Computed values

formula & space group & case & measured & method & remark & result \\
\hline
Ti$_3$Te & #223 & uniaxial strain ε = -1% along [001] & - & DFT-PBEsol & - & cell volume per atom 16.8 Å³ per atom \\
CsNiRhCl$_6$ & #162 & +1.5% shear, axes [11$\bar{2}$0] and [1$\bar{1}$00] & - & DFT-PBEsol & - & magnetization M 0.19 Bohr magnetons per atom \\
TaZrSe2 & P63/mmc & - & - & DFT-PBEsol & - & formation energy -0.57 eV per atom \\
Sr$_5$N$_2$Se$_2$ & #12 & 2 GPa & - & DFT-HSE06 & - & longest N bond length in the first coordination shell 2.763 Å; volume strain ε$_V$ -3.973 % \\
IrB$_2$ & #59 & - & - & DFT-r2SCAN & - & density of states N(E) averaged over approximately E$_F$ ± 0.2 eV 0.260 states/eV per atom \\
FeSi2 & Cmce & at 4 GPa & FeSi2 (Cmce): a = 9.879, b = 7.801, c = 7.837 Å (polycrystal, 295 K, powder X-ray diffraction, on the paper's own axes); FeSi2 (Cmce) at ambient pressure: density = 4.9 g/cm³ (300 K) & DFT-HSE06 & - & lattice constant a 9.707 Å; lattice parameter b 7.611 Å; length of lattice vector c 7.680 Å; theoretical density 5.245 g/cm³; avg. NN distance r$_{NN}$ 2.283 Å; shortest center-to-vertex distance in the Fe coordination polyhedron 2.280 Å \\
Co$_2$Pt$_3$Ni$_2$ & #107 & - & - & HISS & - & calculated band gap 0.00 eV \\
β-MgMoO$_4$ & #12 & biaxially strained by -2.25% in the (001) plane, cell otherwise fixed & MgMoO4 (C2/m): optical gap = 4.97 eV (the energy at which the edge's Urbach tails converge, from 100 to 500 K, by optical absorption, on a single crystal) & DFT-HSE06 & - & calculated band gap 5.29 eV \\
L12 Au$_3$Cu & - & - & volume = 17.07 Å³/atom (diffraction) & EAM (force field) & - & cell volume per atom 15.3 Å³ per atom \\
Hg$_3$Zn$_3$Se$_4$Te$_2$ & #156 & uniaxial strain ε = -3% along [0001] & - & DFT-PBEsol & - & cell volume per atom 27.1 Å³ per atom \\
MnCrF$_6$ & #148 & lattice parameters set to CdCrF$_6$ values & - & r²SCAN-L & - & density of states N(E) averaged over approximately E$_F$ ± 0.2 eV 0.609 states/eV per atom; degree of spin polarisation around E$_F$ 100 %; highest spin magnetic moment among all atomic sites 3.731 μ_B \\
ilmenite-type CaSnO$_3$ & - & under biaxial strain of -1.5% in the (0001) plane & - & DFT-PBEsol & doubtful & directionally averaged hole effective mass (harmonic mean) 2.427 m_e \\